First-principles data

monoclinic ordered Rb0.5Li0.5AgTe (space group C2/m); r2SCAN+rVV10 shifted to the HSE06 gap; n_∞ 2.65; electronic dielectric constant 7.04; refractive index at a wavelength of 589 nm 3.03; long-wavelength Δn 0.256; optical anisotropy Δn (589 nm) 0.554; threshold energy for direct absorption of 1 per micrometer 1.54 eV
orthorhombic ordered Cs0.25Na0.75I (space group Cmmm); r2SCAN shifted to the HSE06 gap + SOC; n_∞ 1.81; electronic dielectric constant 3.28; refractive index at a wavelength of 589 nm 1.86; long-wavelength Δn 0.011; optical anisotropy Δn (589 nm) 0.012; V_d 23
trigonal RbDyW2O8 (space group P-3m1); r2SCAN shifted to the HSE06 gap; n_∞ 1.72; electronic dielectric constant 2.97; refractive index at a wavelength of 589 nm 1.75; long-wavelength Δn 0.043; optical anisotropy Δn (589 nm) 0.045; V_d 39
monoclinic RbKCuAs (space group P21/m); r2SCAN+rVV10 shifted to the HSE06 gap; n_∞ 2.45; electronic dielectric constant 6.01; refractive index at a wavelength of 589 nm 2.90; long-wavelength Δn 0.360; optical anisotropy Δn (589 nm) 0.758; threshold energy for direct absorption of 1 per micrometer 2.20 eV
monoclinic PbHfBr6 (space group C2/m); r2SCAN shifted to the HSE06 gap + SOC; n_∞ 2.15; electronic dielectric constant 4.63; refractive index at a wavelength of 589 nm 2.28; long-wavelength Δn 0.178; optical anisotropy Δn (589 nm) 0.247; V_d 11
triclinic Li2AlVO4 (space group P-1); r2SCAN+U shifted to the HSE06 gap; n_∞ 1.89; electronic dielectric constant 3.56; refractive index at a wavelength of 589 nm 1.94; long-wavelength Δn 0.214; optical anisotropy Δn (589 nm) 0.301; V_d 14
monoclinic LiBiAs2O7 (space group C2); r2SCAN shifted to the HSE06 gap; n_∞ 1.92; electronic dielectric constant 3.67; refractive index at a wavelength of 589 nm 1.96; long-wavelength Δn 0.040; optical anisotropy Δn (589 nm) 0.043; V_d 29
trigonal KSrBiCl6 (space group P-31c); r2SCAN shifted to the HSE06 gap + SOC; n_∞ 1.80; electronic dielectric constant 3.24; refractive index at a wavelength of 589 nm 1.86; long-wavelength Δn 0.031; optical anisotropy Δn (589 nm) 0.034; V_d 17
trigonal ordered Ba0.5Sr0.5ZnOTe (space group P3m1); r2SCAN shifted to the HSE06 gap; n_∞ 2.33; electronic dielectric constant 5.42; refractive index at a wavelength of 589 nm 2.48; long-wavelength Δn 0.205; optical anisotropy Δn (589 nm) 0.285; V_d 11
monoclinic Y(OH)2Br (space group P21/m); r2SCAN+rVV10 shifted to the HSE06 gap; n_∞ 1.88; electronic dielectric constant 3.55; refractive index at a wavelength of 589 nm 1.91; long-wavelength Δn 0.084; optical anisotropy Δn (589 nm) 0.089; V_d 42
monoclinic HgIn2SnI4 (space group C2/m); r2SCAN+rVV10 shifted to the HSE06 gap; n_∞ 3.00; electronic dielectric constant 8.97; refractive index at a wavelength of 589 nm 3.74; long-wavelength Δn 0.363; optical anisotropy Δn (589 nm) 0.955; threshold energy for direct absorption of 1 per micrometer 1.57 eV
monoclinic K3ReCl7 (space group Cm); r2SCAN+rVV10 shifted to the HSE06 gap; n_∞ 1.76; electronic dielectric constant 3.08; refractive index at a wavelength of 589 nm 1.80; long-wavelength Δn 0.020; optical anisotropy Δn (589 nm) 0.029; V_d 19
triclinic C24H36N10Ni (space group P-1); r2SCAN+rVV10 shifted to the HSE06 gap; n_∞ 1.74; electronic dielectric constant 3.02; refractive index at a wavelength of 589 nm 1.78; long-wavelength Δn 0.150; optical anisotropy Δn (589 nm) 0.167; V_d 26
orthorhombic Rb2Be3Se4 (space group Ibam); r2SCAN shifted to the HSE06 gap; n_∞ 2.14; electronic dielectric constant 4.56; refractive index at a wavelength of 589 nm 2.21; long-wavelength Δn 0.054; optical anisotropy Δn (589 nm) 0.061; V_d 23
monoclinic cadmium diarsenide (CdAs2) (space group P21/c); r2SCAN+rVV10 shifted to the HSE06 gap; n_∞ 3.34; electronic dielectric constant 11.2; refractive index at a wavelength of 589 nm 3.71; long-wavelength Δn 0.460; optical anisotropy Δn (589 nm) 0.413; threshold energy for direct absorption of 1 per micrometer 0.67 eV [experimental value: CdAs2 (I4122): electronic permittivity 10 (high-frequency reflectivity), size of the birefringence 0.3 (at 10000 nm, optically positive, infrared dispersion of the refractive indices)]
orthorhombic Sr3PbBr8 (space group C222); r2SCAN shifted to the HSE06 gap + SOC; n_∞ 1.80; electronic dielectric constant 3.23; refractive index at a wavelength of 589 nm 1.85; long-wavelength Δn 0.030; optical anisotropy Δn (589 nm) 0.034; V_d 20